Calculated properties

## monoclinic U2O3Cl4 (P2/m)
r²SCAN+rVV10 results
volume: 24.2 Å³/atom

## tetragonal Hf4Pt5Sn6 (I-4)
PBE results
formation energy: -0.81 eV/atom

## Li2CaTa2O7 (I4/mmm)
r²SCAN+rVV10 results
magnetic moment: 0.00 μB/atom

## Y8Th3Co6Cd2 (Cm)
PBE results
magnetic moment: 0.00 μB/atom

## rhombohedral FeVF6 (R-3)
r2SCAN results
volume: 12.6 Å³/atom

## tetragonal LiCuO (I4/mmm)
PBE results
magnetic moment: 0.00 μB/atom

## rhombohedral LaCdPO (R-3m)
HSE06 results
theoretical band gap: 2.09 eV

## KRh(CN)2 (Amm2)
PBEsol results
formation energy: -0.14 eV/atom

## La2CoSn4 (P-1)
r2SCAN results
volume: 26.6 Å³/atom

## Ba2FeBe3As4 (P4/nmm)
r2SCAN results
magnetic moment: 0.00 μB/atom

## tetragonal Cs2Zn3SnP4 (P4_2/mcm)
PBE results
magnetic moment: 0.00 μB/atom

## rhombohedral ZrCl (R-3m)
LDA results
magnetic moment: 0.00 μB/atom

## tetragonal Li5CrS3 (P4/nmm)
r2SCAN results
formation energy: -1.29 eV/atom

## KHg2In2 (I4/mmm)
r2SCAN results
density: 7.69 g/cm³
energy above competing phases: 26 meV/atom
cohesive energy: 1.52 eV/atom
states at Fermi level: 0.44 per eV per atom

## hexagonal BaNb2O6 (P6_3/mcm)
HSE06 results
theoretical band gap: 4.90 eV
expt.: BaNb2O6 (C2221): band gap = 3.77 eV (powder, diffuse reflectance)

## cubic Cs2TcBr6 (Fm-3m)
r²SCAN+rVV10 results
density: 4.67 g/cm³
energy above competing phases: -138 meV/atom
cohesive energy: 3.27 eV/atom

## orthorhombic Ta4Os2B3 (Cmcm)
PBE results
formation energy: -0.59 eV/atom

## orthorhombic RbLi2YF6 (Pmn2_1)
r2SCAN results
magnetic moment: 0.00 μB/atom

## CeNiCu (Pnma)
r2SCAN results
magnetic moment: 0.19 μB/atom

## YbMnB4 (P6/mmm)
r2SCAN results
volume: 9.4 Å³/atom

## monoclinic Rh3IrBiSb3 (Pm)
r2SCAN results
bulk modulus: 141 GPa

## trigonal Rh3Be2Si (P-3m1)
r2SCAN results
formation energy: -0.86 eV/atom

## YInS2 (R-3m)
PBE results
volume: 26.0 Å³/atom

## tetragonal Na2PdH4 (I4/mmm)
PBE0 results
theoretical least direct gap: 4.19 eV
density: 2.81 g/cm³

## cubic LuOs (Fm-3m)
r2SCAN results
density: 14.00 g/cm³
cohesive energy: 5.52 eV/atom

## orthorhombic GdFe3NiB4 (Pmn2_1)
r2SCAN results
magnetic moment: 0.00 μB/atom

## LiAlS2 (P41212)
r2SCAN results
density: 1.99 g/cm³
energy above competing phases: 31 meV/atom
cohesive energy: 4.21 eV/atom

## triclinic TlGaSn2Se6 (P1)
r2SCAN results
magnetic moment: 0.00 μB/atom

## monoclinic S6O (P2_1)
r²SCAN+D4 results
volume: 22.7 Å³/atom

## monoclinic Na3ScO3 (C2/m)
r2SCAN results
volume: 17.2 Å³/atom

## rhombohedral Cs7Bi5Sb6 (R-3m)
r²SCAN+rVV10 results
formation energy: -0.41 eV/atom

## monoclinic IrP2 (P2_1/c)
r²SCAN+rVV10 results
density: 9.27 g/cm³
energy above competing phases: -144 meV/atom
cohesive energy: 5.72 eV/atom
expt.: density = 9.25 g/cm³ (arsenopyrite, 298 K)